Calculated properties

compound & symmetry & case & method & result & experimental value \\
\hline
La2Pd6B & P-3m1 & neutral B interstitial, 27-atom cell & r2SCAN+SOC & electronic DOS in a window of about ±0.4 eV centered on the Fermi energy 0.283 states/eV per atom & - \\
Ni3Au2CuSn6 & P-3m1 & neutral Au vacancy (V_Au), 36 atoms per supercell & DFT-r2SCAN & electronic DOS in a window of about ±0.4 eV centered on the Fermi energy 0.433 states/eV per atom & - \\
NpB2C & R-3m & - & DFT-r2SCAN & electronic DOS in a window of about ±0.4 eV centered on the Fermi energy 0.530 states/eV per atom; spin polarization ratio near the Fermi energy 58.12 %; maximum local spin moment 3.352 μB & ordered moment 0.3 μB (for Np, 4 K, 237Np Mössbauer spectroscopy) \\
Zr3PtN & Cmcm & neutral Zr vacancy (15-fold site), 30-atom cell & DFT-HSE06 & electronic DOS in a window of about ±0.4 eV centered on the Fermi energy 0.459 states/eV per atom & - \\